First-principles data

| Compound | Space group | Theory | Volume [Å³ per atom] | experimental value |
|---|---|---|---|---|
| Ag3Ge | P-6m2 | MACE-MPA-0 (machine-learned potential) | 18.2 | - |
| PdLi2O2 | Immm | GGA-PBEsol | 10.2 | volume 10.41 Å³/atom (diffraction) |